- Zr₃B₄ [No. 71]: r2SCAN V/N 12 Å^3/atom
- BaVAs₂O₈ [No. 12], at 10 GPa: PBEsol V/N 12 Å^3/atom; vs expt.: BaVAs2O8 (P21/c) at ambient pressure: volume = 13.99 Å³/atom (diffraction)
- SnGe₁₁Si₂ [No. 160], at 4 GPa: MACE-MPA-0 (machine-learned potential) V/N 23 Å^3/atom
- InN [F-43m], at 5 GPa: HSE06 V/N 15 Å^3/atom; vs expt.: InN (P63mc) at ambient pressure: volume = 15.39 Å³/atom (diffraction)
- Al₈N₂P₄SbAs [No. 38], -2.25% uniaxial strain along [001]: PBEsol V/N 18 Å^3/atom
- ScPt₅As [No. 123]: MACE-MPA-0 (machine-learned potential) V/N 17 Å^3/atom
- perfluoronaphthalene (C₁₀F₈), +0.8% uniaxial strain along [010]: rVV10 V/N 12 Å^3/atom; vs expt.: unstrained C10F8 (P21/c): volume = 11.76 Å³/atom (100 K, diffraction)
- Au₇Ag₂In₂ [No. 12]: PBEsol V/N 19 Å^3/atom